First-principles data

compound; symmetry; method; result; lab value
B2 nickel monoaluminide; Pm-3m, no. 221; PET-OMat-S (machine-learned potential); "Voigt–Reuss–Hill shear modulus 73.48 GPa; polycrystalline Young's modulus (Hill) 190.8 GPa; elastic constant C11 204.5 GPa; elastic constant C12 134.2 GPa; elastic constant C44 119.8 GPa; polycrystalline Poisson's ratio ν (Hill average) 0.298"; shear modulus 71.5 GPa (polycrystal, 295 K), Young's modulus 190 GPa, C11 204.6 GPa (single crystal), C12 143.2 GPa (single crystal), C44 112.1 GPa (B2), Poisson's ratio 0.318 (ultrasonic pulse-echo)
ordered ZnGe0.5Si0.5N2; Pc, no. 7; PET-OMat-S (machine-learned potential); "Voigt–Reuss–Hill shear modulus 104.5 GPa; polycrystalline Young's modulus (Hill) 261.8 GPa"; -